I3 In1 Mn1, thin film exposing the (110) face, thickness t ≈ 8 Å (ordered-cell indices), Cl substitution at the outermost I sites by HSE12 → magnetic moment 1.0 μ_B/atom
(010)-oriented Nd1 O2 surface (C2/m), 6.0 Å thick by r2SCAN → magnetic moment 0.9 μ_B/atom
Ag3 Co4 Ir1 (P3m1) by PBEsol → magnetic moment 0.9 μ_B/atom
Ni3 Rh2, thin film exposing the (0001) face, roughly 10 Å in thickness, a {111} face of the cubic parent, outermost nickel substituted with cobalt by PBEsol → magnetic moment 1.2 μ_B/atom
Ge1 Mn1 Pt1 (P-6m2) by LDA → magnetic moment 1.1 μ_B/atom [expt.: Ge1 Mn1 Pt1 (P-62c): saturation moment per atom = 1.1 μB (powder, 1.8 K, SQUID magnetometry)]
Fe1 Ge1 Rh2, thin film exposing the (100) face, thickness t ≈ 8 Å (ordered-cell indices), Co substitution at the outermost Fe sites by r2SCAN → magnetic moment 0.9 μ_B/atom
Br1 Nd1 S1 (P2<sub>1</sub>/c) by HSE06 → magnetic moment 1.0 μ_B/atom
Cu1 O3 Sn1 (R-3) by TASK → magnetic moment 0.2 μ_B/atom
K2NiF4-type K2CoF4 (I4/mmm), (001) surface, 6.5 Å film by LDA → magnetic moment 0.4 μ_B/atom
(100)-oriented Cu1 Fe1 Sb1 surface (P4/nmm), 5.8 Å thick by PBEsol → magnetic moment 0.8 μ_B/atom
Cu2 Fe1 Pd6 (Fmmm) by OFR2 → magnetic moment 0.5 μ_B/atom
(11-20)-oriented Cr1 Mo1 N4 V2 surface (P3m1), 5.5 Å thick by PBEsol → magnetic moment 0.1 μ_B/atom
Nb2MnFe2Al (Cmcm) by r2SCAN → magnetic moment 0.7 μ_B/atom
(10-11)-oriented Ca1 Ir2 O6 surface (P-31m), 6.6 Å thick by HSE06 → magnetic moment 0.2 μ_B/atom
Fe2Co4Si3Ge (Pmm2) by PBEsol → magnetic moment 0.5 μ_B/atom
Bi1 Mg1 Mn2 Pd4 (C2/m) by PBEsol → magnetic moment 1.1 μ_B/atom